DFT results

LAK gives Ge3Si5 (Pm) (remark: doubtful: it includes the strain energy of another functional's geometry) an enthalpy of formation of 0.03 eV per atom. PBEsol gives CaBi2Pb (P4/mmm, No. 123) (uniaxially strained by +1% along [100]) a mean atomic volume of 29.6 Å^3/atom. r2SCAN predicts that Co4GeSi (Pmc21) (no spin) has a N(E) within ~0.4 eV of E_F of 0.931 states/eV per atom. PW91 gives CsBa2 (P63/mmc, No. 194) (using the CsK2 cell parameters) a N(E) within ~0.4 eV of E_F of 0.971 states/eV per atom. r2SCAN gives NiAs-type PtSb ((0001) plane strained biaxially by +2%) a strain along the (0001) plane normal of -1.541 %. PBE predicts that TiVAl2 (P4/mmm, No. 123) has a calculated E_g of 0.00 eV. PBE predicts that RuIr3Si8 (C2/m, No. 12) has a N(E) within ~0.4 eV of E_F of 0.449 states/eV per atom. LDA (VWN) gives AlCl3 (C2/m) (+1.5% biaxial strain in the (001) plane) a calculated E_g of 4.86 eV. PBEsol predicts that Ti6IrAu (Pm-3) has a mean atomic volume of 15.6 Å^3/atom. PET-OMat-S (machine-learned potential) predicts that MnFe4Co2Ni3 (P4mm) has an arithmetic mean of the Voigt and Reuss shear moduli of 76.38 GPa, a VRH Young's modulus of 194.9 GPa, an elastic stiffness coefficient c11 of 282.9 GPa, an elastic stiffness coefficient c12 of 17.99 GPa, an elastic stiffness coefficient c13 of 121.5 GPa and an elastic stiffness coefficient c33 of 227.7 GPa. As measured, NbN (Fm-3m) has a shear modulus of 165 GPa (Voigt average of elastic constants measured by neutron scattering), a Young's modulus of 360 GPa (cubic, 298 K), a C11 of 608 GPa (295 K, neutron scattering), a C12 of 134 GPa (295 K, neutron scattering) and a C44 of 117 GPa (295 K, neutron scattering). PBE gives delta-NbN an average v_F of 8.643 10⁵ m/s, an arithmetic mean of the Voigt and Reuss shear moduli of 123.0 GPa, a VRH Young's modulus of 325.9 GPa, an elastic stiffness coefficient c11 of 648.4 GPa, an elastic stiffness coefficient c12 of 140.9 GPa and an elastic stiffness coefficient c44 of 72.24 GPa. PBE+SOC predicts that TaC (P-6m2, No. 187) (using the MoC cell parameters) has a N(E) within ~0.2 eV of E_F of 0.691 states/eV per atom and an average v_F of 4.205 10⁵ m/s. PET-OMAD-S (machine-learned potential) gives Li2PbGa (P4/mmm, No. 123) an arithmetic mean of the Voigt and Reuss shear moduli of 17.16 GPa, a VRH Young's modulus of 44.13 GPa, an elastic stiffness coefficient c11 of 62.87 GPa, an elastic stiffness coefficient c12 of 11.22 GPa, an elastic stiffness coefficient c13 of 26.66 GPa and an elastic stiffness coefficient c33 of 55.45 GPa. SevenNet-l3i5 (machine-learned potential) predicts that Ta2NbWMo2 (Cmm2, No. 35) ((100) plane strained biaxially by +1%) has a strain-induced change in total energy of 2.519 meV atom⁻¹ and a direction-averaged in-plane stress σ_ip (positive for tension) of 2.356 GPa. PBE predicts that LaLuTa2O8 (P2, No. 3) (using the YLuTa2O8 cell parameters) has a nearest-neighbor distance averaged over all atoms of 1.981 Å and an avg. NN distance at the La site (6 neighbors) of 2.388 Å. SevenNet-l3i5 (machine-learned potential) gives Pb3SnTi2O9 (P4mm) (remark: without LO-TO splitting) a highest phonon wavenumber at q = 0 (without LO–TO splitting) of 884 cm-1. revPBE+D3(BJ) gives P2Se3 (P21/c, No. 14) (remark: doubtful: it includes the strain energy of another functional's geometry) an enthalpy of formation of 0.00 eV per atom. r2SCAN predicts that GaB2As3 (P3m1, No. 156) has an elastic stiffness coefficient c33 of 271.6 GPa, an elastic stiffness coefficient c44 of 74.91 GPa, a Hill-averaged Poisson ratio of 0.184, a Vickers hardness predicted by an empirical model of 12.79 GPa, a longitudinal acoustic velocity (polycrystalline average) of 6.436 km/s and a v_t (polycrystal) of 4.005 km/s. PBE gives AgPSe2 (C2/m, No. 12) a mean atomic volume of 24.4 Å^3/atom. PBE+D3(BJ) gives W2HfS6 (P3m1) a mean atomic volume of 18.4 Å^3/atom. In experiments on unstrained Sn2OF2 (C2/m), the volume is 18.87 Å³/atom (diffraction). LDA gives Sn2OF2 (C2/m) (-0.75% uniaxial strain along [001]) a mean atomic volume of 17.1 Å^3/atom. PET-OMat-S (machine-learned potential) gives MoPdGe (P-62m) (+3% biaxial strain in the (10-10) plane, other dimensions held) a strain-induced change in total energy of 32.71 meV atom⁻¹ and a direction-averaged in-plane stress σ_ip (positive for tension) of 10.40 GPa. SevenNet-0 (machine-learned potential) gives HfZr4C2P3 (R-3m, No. 166) a bulk modulus B of 150 GPa. Measurements on GaN (P63mc) find a volume of 11.52 Å³/atom (diffraction). AM05 gives zinc-blende GaN (F-43m) a mean atomic volume of 11.5 Å^3/atom.